Simulation summary

CsSbF4 (#5) | r2SCAN | heat of formation -2.75 eV per atom
Ag5Au7Sb4O16 (#3) | PBEsol | heat of formation -0.46 eV per atom
NbW5Mo2 (#123) | r2SCAN | heat of formation -0.03 eV per atom
CuCPS (#160) | mBEEF | heat of formation 0.49 eV per atom
Pb5Bi2OSe (#123) | PBEsol | heat of formation -0.26 eV per atom
Li2CeN2 (P-3m1) | RPA@r2SCAN | heat of formation -1.06 eV per atom
Mn3Co4Ge (#63) | PET-OMat-S (machine-learned potential) | heat of formation -0.16 eV per atom
NbW3Se6Te2 (P-6m2) | LDA (remark: doubtful: it includes the strain energy of another functional's geometry) | heat of formation -0.53 eV per atom
Ti2TaNbNi2Ge10 (I4/mmm) | PBEsol | heat of formation -0.13 eV per atom
YAlN2 (#12) | r2SCAN | heat of formation -1.49 eV per atom
Y4PdPtN4 (Cmmm) | PBEsol | heat of formation -1.55 eV per atom
TaSi7C3Ge5 (R3m) | PET-MAD-S 1.6 (machine-learned potential) | heat of formation 0.30 eV per atom
CeIrAl4Sn2 (#123) | PET-OMat-S (machine-learned potential) | heat of formation -0.47 eV per atom
Y3CoAl3Si2 (P-62m) | N12 | heat of formation -0.85 eV per atom
Ge2TiSe2Te2 (#12) | rev-vdW-DF2 (remark: doubtful: the cell's symmetry or starting geometry may have kept it from a lower structure) | heat of formation -0.29 eV per atom
SrNiBr6 (#148) | PBEsol | heat of formation -1.00 eV per atom
cubic V3Si | PBEsol | heat of formation -0.51 eV per atom [experiment: formation enthalpy = -163 kJ/mol (give or take 0.018, at 298.15 K, by fluorine combustion calorimetry)]
VPtS4 (#10) | r2SCAN+rVV10 | heat of formation -0.72 eV per atom
Tl2TaSCl5 (#107) | BLYP | heat of formation -1.38 eV per atom
AlVO4 (#63) | WC (remark: doubtful: it includes the strain energy of another functional's geometry) | heat of formation -2.65 eV per atom
La2Pd4Si4ON (#123) | MACE-MPA-0 (machine-learned potential) | heat of formation -1.18 eV per atom
Ru3Te4 (R-3m) | rev-vdW-DF2 | heat of formation 0.07 eV per atom
Ta2RuGe2 (P4/mbm) | r2SCAN | heat of formation -0.24 eV per atom
HfTiCo2B6 (C2/m) | OFR2 (remark: doubtful: it includes the strain energy of another functional's geometry) | heat of formation -0.73 eV per atom